compound & space group & theory & remark & result & measured \\
\hline
CsRaVSe$_{4}$ & P2$_{1}$/m & r2SCAN+rVV10 & - & mean Bader charge on cesium atoms 0.82 e; mean Bader charge on radium atoms 1.50 e; mean Bader charge on vanadium atoms 1.43 e; mean Bader charge on selenium atoms -0.93 e & - \\
TlBSe$_{3}$ & Cc & r²SCAN & - & electric field gradient V$_{zz}$ at Tl 4.33 ×10²¹ V/m²; (V$_{xx}$ − V$_{yy}$)/V$_{zz}$ at the Tl site 0.93; electric field gradient V$_{zz}$ at B -0.31 ×10²¹ V/m²; (V$_{xx}$ − V$_{yy}$)/V$_{zz}$ at the B site 0.52; B quadrupolar coupling constant C$_{Q}$ (absolute value) 0.303 MHz; B NQR frequency ν$_{NQR}$ (highest line) 0.158 MHz & - \\
MnIrO$_{6}$ & C2 & r2SCAN+rVV10 shifted to the HSE06 gap & - & index of refraction at 589 nm almost perpendicular to the ab-plane 3.37; n (λ = 589 nm, E at 10° to a) 4.24; refractive index along the b axis at 589 nm 4.27 & - \\
Y$_{8}$GeSe$_{4}$S$_{3}$ & R$\bar{3}$m & r²SCAN & metallic, and in good metals electrons carry most of the heat & K/G 1.65; longitudinal speed of sound 5.34 km s⁻¹; sound velocity v$_{T}$ (shear mode) 3.09 km s⁻¹; v$_{m}$ 3.43 km s⁻¹; Debye temperature (Θ$_{D}$) 358 K; theoretical minimum κ$_{L}$ 0.79 W/(m K) & - \\
SrBiF$_{5}$ & C2/c & r²SCAN & - & average volume of strontium atoms by Bader partitioning 16.6 Å^3; average volume of bismuth atoms by Bader partitioning 15.7 Å^3; average volume of fluorine atoms by Bader partitioning 13.7 Å^3 & - \\
RbCaHgCl$_{5}$ & C2/c & r2SCAN+rVV10 & - & formation energy -1.9 eV/atom & - \\
C14H14CdCl2N2O & P-1 & r2SCAN+rVV10 & - & volume 11 Å³/atom & volume 11.64 Å³/atom (293 K, diffraction) \\
Sc6Mg3O & R-3m & r²SCAN & - & saturation magnetisation μ_0M_s 0.24 T; Fermi-level spin polarization -14 % & - \\